First-principles data

MnNi (space group R$\bar{3}$m, no. 166) by revTPSS (remark: doubtful) => near-Fermi-level density of states (DOS, window half-width ≈ 0.2 eV) 1.609 states/eV per atom, mean carrier speed at the Fermi energy 2.846 10⁵ m/s
TaWS$_{4}$, ultrathin sheet by PBE => cell parameter a 3.272 Å, unit cell dimension b 5.680 Å, average nearest-neighbor distance 2.436 Å, thickness t measured between outermost atomic centres 3.138 Å, shortest W–neighbor distance in the first coordination shell 2.429 Å, d$_{max}$ from W to its first coordination shell 2.435 Å
Ge$_{5}$Sn (space group P3m1, no. 156) by GFN1-xTB (tight binding) => volume 25.6 Å³ per atom
CuC$_{2}$N$_{2}$Se$_{2}$, ultrathin sheet, constrained to the CuC$_{2}$N$_{2}$S$_{2}$ lattice by AM05 => near-Fermi-level density of states (DOS, window half-width ≈ 0.2 eV) 0.584 states/eV per atom
BaTiO$_{2}$S (space group P4/mmm, no. 123), under an applied pressure of 7.5 GPa by GW (G0W0@PBE) => calculated bandgap 1.54 eV
WO3 (space group Cmcm), -2% uniaxial strain along [100] by PBE => effective mass of electrons 0.37 m_0 [expt.: unstrained WO3 (P21/c): electron mass = 0.9 m_e (298 K, approximate value)]
KRbSn$_{2}$O$_{3}$ (space group R$\bar{3}$m, no. 166), under biaxial strain of -0.8% in the (0001) plane by LDA => cell parameter a 5.900 Å, c-axis length 14.30 Å, density 4.738 g/cm3, average nearest-neighbor distance 2.285 Å, shortest K–neighbor distance in the first coordination shell 2.950 Å, d$_{max}$ from K to its first coordination shell 2.950 Å
CuScSiO$_{4}$ (space group I2$_{1}$2$_{1}$2$_{1}$, no. 24), under an applied pressure of 3 GPa by PBEsol => effective mass of electrons 0.56 m_0
SrPd$_{2}$As$_{2}$ (space group I4/mmm, no. 139), under an applied pressure of 8 GPa by r2SCAN => near-Fermi-level density of states (DOS, window half-width ≈ 0.2 eV) 0.347 states/eV per atom
MgInAlO$_{4}$ (space group R3m, no. 160) by r2SCAN => effective mass of electrons 0.33 m_0
KBiZr$_{2}$Se$_{6}$ (space group P4/mmm, no. 123) by r2SCAN (remark: doubtful: it includes the strain energy of another functional's geometry) => E$_{form}$ -0.98 eV atom⁻¹
InAlPCl (space group R3m) by HSE06 => calculated bandgap 0.97 eV
cubic SrSnO$_{3}$ by PBE => volume 13.9 Å³ per atom [expt.: SrSnO3 (Pnma): volume = 13.07 Å³/atom (diffraction)]
rock-salt PbSe (space group Fm$\bar{3}$m, no. 225) by PBEsol0 => calculated smallest valence-to-conduction band gap at the same k-point 1.048 eV [expt.: smallest direct gap = 0.29 eV (rocksalt, 300 K)]
Ge2CdZnO4 (space group Cm) by HSEsol => calculated bandgap 1.77 eV
SnCO4 (space group P21) by PBEsol => E$_{form}$ -1.31 eV atom⁻¹
half-Heusler YPtSb, under biaxial strain of +1% in the (001) plane by PBEsol => density 9.567 g/cm3, average nearest-neighbor distance 2.839 Å, shortest Sb–neighbor distance in the first coordination shell 2.839 Å, d$_{max}$ from Sb to its first coordination shell 2.839 Å, relative change in the (001) interplanar spacing -0.820 %
MoP (space group P6$_{3}$/mmc, no. 194), input structure: wurtzite (B4) by PBE => volume 17.7 Å³ per atom [expt.: MoP (P-6m2): volume = 14.35 Å³/atom (diffraction)]
Sb$_{2}$S$_{3}$ (space group C2/m, no. 12), under biaxial strain of -3% in the (001) plane by MACE-MPA-0+D3(BJ) (machine-learned potential) => strain energy E$_{s}$ 8.951 meV per atom, mean in-plane normal stress in the tension-positive convention -2.058 GPa
AlB2-type ZrB2 (space group P6/mmm) by revPBE (remark: without LO-TO splitting) => ω$_{max}$(Γ) 762 1/cm
WSO6, sheet by SevenNet-0 (machine-learned potential) => lowest q = 0 optical phonon frequency ν$_{opt}$ (minus sign if imaginary) -483.3 1/cm
Li$_{4}$MnCo$_{3}$O$_{8}$ (space group R$\bar{3}$m, no. 166), under biaxial strain of -3% in the (0001) plane by PET-OMat-S (machine-learned potential) => strain energy E$_{s}$ 17.75 meV per atom, mean in-plane normal stress in the tension-positive convention -11.87 GPa
HfTi$_{2}$MoN$_{4}$ (space group P4/mmm, no. 123) by PBEsol => volume 10.1 Å³ per atom
Fe$_{2}$CoNi (space group P4/mmm, no. 123), under biaxial strain of +0.5% in the (001) plane by PW91 => near-Fermi-level density of states (DOS, window half-width ≈ 0.2 eV) 1.024 states/eV per atom, mean carrier speed at the Fermi energy 2.993 10⁵ m/s, spin polarization near the Fermi level -69.78 %, maximum site-projected spin moment 2.663 Bohr magnetons
Fe2Co (space group R32) by PBEsol => near-Fermi-level density of states (DOS, window half-width ≈ 0.2 eV) 1.419 states/eV per atom
Cd2SeTe (space group P3m1) by PBEsol => volume 31.1 Å³ per atom
MnAl (space group P4/mmm) by PBE => calculated bandgap 0.00 eV
calcite (CaCO$_{3}$), +2.25% shear deformation between [1$\bar{1}$00] and [0001] by WC (remark: doubtful) => effective mass of electrons 2.10 m_0
Al (space group I4$_{1}$/amd, no. 141) by PBE => density 2.343 g/cm3, average nearest-neighbor distance 2.728 Å, cell parameter a 5.281 Å, c-axis length 2.742 Å, average distance from the Al site to its 6 nearest neighbors 2.733 Å [expt.: Al (Fm-3m): density = 2707 kg/m³ (293 K)]
TiW$_{2}$NbSi$_{4}$ (space group Pmm2, no. 25) by r2SCAN => volume 15.2 Å³ per atom
HfGe$_{3}$O$_{8}$ (space group P2/m, no. 10), constrained to the HfTi$_{3}$O$_{8}$ lattice by PBEsol+U => effective mass of electrons 0.19 m_0
Cu$_{2}$Mn$_{2}$AsSb (space group P2$_{1}$/m, no. 11) by PBE => total magnetic moment per atom 1.23 μB per atom